Task: estimate the PBEsol result for trigonal Y6CuBi2 [P31m, #157].
Answer: spin polarization near the Fermi level -2.21 % and largest on-site spin moment 0.221 μ_B

Task: estimate the PBEsol result for Nb substituting for Co in delafossite PdCoO2 [R-3m] (25% Nb).
Answer: spin polarization near the Fermi level 7.14 %, net spin magnetisation per cell 1.033 μ_B and largest on-site spin moment 0.148 μ_B

Task: estimate the r2SCAN result for the (100) surface of Rb3NiO2 [P42/mnm] (6.2 Å film) (remark: doubtful).
Answer: spin polarization near the Fermi level -39.18 %

Q: What does PBEsol give for a neutral vanadium antisite on the titanium site in rhombohedral Hf3TiVN5 [R3m, #160] (40-atom supercell)?
A: The spin polarization near the Fermi level is 0.45 %, the net spin magnetisation per cell is 0.703 μ_B and the largest on-site spin moment is 0.558 μ_B.

Q: What does HSE06 give for a (11-20)-oriented trigonal CoAg3Cu2 surface [P3m1, #156] (film 5.4 angstroms in thickness) (remark: doubtful)?
A: The spin polarization near the Fermi level is -7.12 %.

Task: estimate the r2SCAN result for neutral V_{Ru} in tetragonal CaRuFeSi2 [I-4m2, #119] (25-atom supercell).
Answer: spin polarization near the Fermi level -30.31 %, net spin magnetisation per cell 8.67 μ_B and largest on-site spin moment 2.219 μ_B

Q: What does optPBE-vdW give for a (11-20)-oriented hexagonal TbGa2 surface [P6/mmm, #191] (film 4.2 angstroms in thickness)?
A: The spin polarization near the Fermi level is -69.00 % and the largest on-site spin moment is 5.649 μ_B.

Task: estimate the PBEsol result for As_{Si} in orthorhombic HfMnSi [Pnma, #62] (As doping level: 12.5%) (remark: doubtful: the average over energy may be far from the value at the Fermi level itself, and can even change the other way).
Answer: spin polarization near the Fermi level 16.49 %

Task: estimate the r2SCAN result for Sr_{Ba} (6-fold site) in rhombohedral Ba3Cr2O8 [R-3m, #166] (1 out of 6).
Answer: spin polarization near the Fermi level 99.76 %, net spin magnetisation per cell 4 μ_B and largest on-site spin moment 0.807 μ_B

Q: What does PBEsol give for a (10-10)-oriented hexagonal EuCdSn surface [P63mc, #186] (film 16.9 angstroms in thickness)?
A: The spin polarization near the Fermi level is 88.76 % and the largest on-site spin moment is 6.923 μ_B.

Q: What does r2SCAN give for cubic MgCr5Se8 [F-43m, #216]?
A: The spin polarization near the Fermi level is 99.86 % and the largest on-site spin moment is 3.751 μ_B.

Task: estimate the r2SCAN result for Nb substituting for Mg in MgV2O4 [I41/amd] (1 in 4) (remark: not the ground state).
Answer: spin polarization near the Fermi level 98.57 %, net spin magnetisation per cell 19 μ_B and largest on-site spin moment 1.893 μ_B

Q: What does r2SCAN give for Os_{Fe} (site 1 of 2) in orthorhombic Fe3O4 [Cmcm, #63] (1 out of 18) (remark: not the ground state; doubtful)?
A: The spin polarization near the Fermi level is -92.98 %, the net spin magnetisation per cell is 76 μ_B and the largest on-site spin moment is 3.921 μ_B.

When Fe3Ga (Fm-3m) is measured, the ordered moment is 2.5 μB (for Fe).
Task: estimate the r²SCAN+rVV10 result for D03 Fe3Ga.
Answer: spin polarization near the Fermi level -55.19 % and largest on-site spin moment 2.688 μ_B

Task: estimate the LDA result for a (1 0 0)-oriented tetragonal Y3Fe2B2N3 surface [I4/mmm, #139] (film 3.4 angstroms in thickness) (remark: doubtful).
Answer: spin polarization near the Fermi level -18.77 %

Task: estimate the HSE06 result for a (1 1 0)-oriented tetragonal MnNi2Ga3 surface [P4/mmm, #123] (film 7.7 angstroms in thickness).
Answer: spin polarization near the Fermi level -10.57 % and largest on-site spin moment 4.256 μ_B

Q: What does PBEsol give for a neutral O vacancy (next to 2 Bi) in Ba4FeBi3O12 [Im-3m] (40-atom cell) (remark: doubtful)?
A: The spin polarization near the Fermi level is -13.79 % and the net spin magnetisation per cell is 7.426 μ_B.

Task: estimate the PBEsol result for Mn_{Ta} (site 1 of 2) in 6R-TaS2 (1 out of 8) (remark: doubtful).
Answer: spin polarization near the Fermi level 4.06 % and net spin magnetisation per cell 3.955 μ_B

Q: What does LDA give for the (100) surface of MnGaGe [I4/mmm] (7.8 Å film) (remark: doubtful)?
A: The spin polarization near the Fermi level is -32.04 %.

Q: What does HSE06 give for neutral V_{Co} in tetragonal CaCo4P2 [P42/mnm, #136] (28-atom supercell)?
A: The spin polarization near the Fermi level is 32.83 % and the largest on-site spin moment is 1.951 μ_B.

Task: estimate the PBEsol result for the (110) surface of CrIrAl2 [Fm-3m] (6.4 Å film) (remark: doubtful).
Answer: spin polarization near the Fermi level 18.22 %

Q: What does PBEsol give for cubic Ni7Si [Fm-3m, #225] (remark: doubtful: the average over energy may be far from the value at the Fermi level itself, and can even change the other way)?
A: The spin polarization near the Fermi level is -33.04 %.

Q: What does r2SCAN give for Zr_{Sc} (next to 1 Co and 7 Ir) in trigonal Sc3Ir2Co [P-3m1, #164] (Zr doping level: 16.7%) (remark: doubtful: the average over energy may be far from the value at the Fermi level itself, and can even change the other way)?
A: The spin polarization near the Fermi level is 41.36 %.

Q: What does MS2 give for tetragonal Zr3Co2Au [P4/mmm, #123]?
A: The spin polarization near the Fermi level is 31.10 % and the largest on-site spin moment is 1.468 μ_B.